Simulation summary

DFT-r2SCAN predicts that Hf4Re3Al [Pmmm] has a mean atomic volume of 17.7 Å3/atom.

Experiment gives LaGaO3 (R-3c) a volume of 11.91 Å³/atom (diffraction). r²SCAN+rVV10 gives rhombohedral perovskite lanthanum gallium oxide a mean atomic volume of 11.7 Å3/atom.

r²SCAN+rVV10 predicts that Sc4TaN5 [P63/mmc] has a mean atomic volume of 11.0 Å3/atom.

DFT-r2SCAN gives MgPuO4 [Cmmm] a mean atomic volume of 12.3 Å3/atom.

DFT-r2SCAN gives ZrCuSiP [P4/nmm] a mean atomic volume of 15.2 Å3/atom.

r²SCAN+U predicts that Zn2V3O8 [P63mc] has a mean atomic volume of 10.5 Å3/atom.

DFT-r2SCAN predicts that SrNdMgTaO6 [Pc] has a mean atomic volume of 12.5 Å3/atom.

DFT-r2SCAN predicts that MnBe2Si [I-4m2] has a mean atomic volume of 9.7 Å3/atom.

DFT-r2SCAN predicts that PrCu2Si [Cmcm] has a mean atomic volume of 18.1 Å3/atom.

DFT-r2SCAN predicts that BiAl(BO3)2 [R-3] has a mean atomic volume of 10.2 Å3/atom.

DFT-r2SCAN gives YGaTeO6 [P-31c] a mean atomic volume of 12.2 Å3/atom.

DFT-r2SCAN gives V4Ni2P3 [Amm2] a mean atomic volume of 11.9 Å3/atom.